r²SCAN+rVV10 run on Pb2TiFeO6 (P4/mmm) finished: net magnetic moment μ = 0.4 μ_B/atom
MACE-MPA-0 (machine-learned potential) run on Co2AlSb (Pmn2_1) finished: G_Hill = 53.22 GPa, polycrystalline Young's modulus (Hill) = 141.1 GPa, isotropic Poisson ratio (VRH) = 0.325, speed of sound (longitudinal, polycrystalline) = 5.141 km/s, transverse elastic wave velocity in the polycrystal = 2.616 km/s, Debye temperature from elastic constants = 360.1 K
DFT (r2SCAN) run on hcp Fe (P6_3/mmc) finished: average volume per atom = 10 A^3/atom [measured: Fe (Im-3m): volume = 11.84 Å³/atom (diffraction)]
DFT (r2SCAN) run on V10Ge3Si3 (P-62m) finished: DOS within ~0.4 eV of E_F = 0.731 states/eV per atom
DFT (PBE) run on LuY (Pm-3m) finished: calculated energy gap = 0.0 eV
DFT (r2SCAN) run on MgCdZn6S8 (P-42m) (remark: doubtful: it includes the strain energy of another functional's geometry) finished: formation energy from the elements = -1.0 eV/atom
PBE+U run on CuFe2Sb2O8 (P-1) finished: formation energy from the elements = -1.6 eV/atom
DFT (r2SCAN) run on ErAl2Ge2 (P-3m1) finished: DOS within ~0.2 eV of E_F = 0.965 states/eV per atom, electron spin polarization in an energy window around E_F = -82.47 %, maximum local spin moment = 2.475 μ_B
hybrid DFT (HSE06) run on Hf2ZrSiO8 (Cm) finished: calculated energy gap = 5.3 eV
TPSS run on VSi2 (I4/mmm) finished: calculated energy gap = 0.0 eV [measured: VSi2 (P6222): band gap = 0 eV (a metal, no gap)]
MACE-MPA-0 (machine-learned potential) run on Au4PbSiSb4 (Amm2) finished: lowest q = 0 optical phonon frequency ν_opt (minus sign if imaginary) = 11.85 cm⁻¹
MACE-MPA-0+D3(BJ) (machine-learned potential) run on WMoSTe2Se (Pmn2_1), biaxially strained by +2.4% in the (010) plane finished: E(ε) − E(0) = 12.91 meV per atom, mean in-plane normal stress in the tension-positive convention = 3.899 GPa
PBE+D3(BJ) run on CrBr2 (P-1), +1% biaxial strain in the (001) plane, other dimensions held finished: net magnetic moment μ = 0.0 μ_B/atom
r²SCAN+rVV10 run on NbMo2ReS8 (P3m1), biaxially strained by -3% in the (0001) plane finished: net magnetic moment μ = 0.0 μ_B/atom
SevenNet-l3i5 (machine-learned potential) run on Sn3Ge2SiN8 (Pm), +1.5% uniaxial strain parallel to [100] finished: E(ε) − E(0) = 0.997 meV per atom, uniaxial tensile stress (negative in compression) = 1.506 GPa
PET-OMAD-S (machine-learned potential) run on W2GeSiO8 (Pmmm) finished: average volume per atom = 10 A^3/atom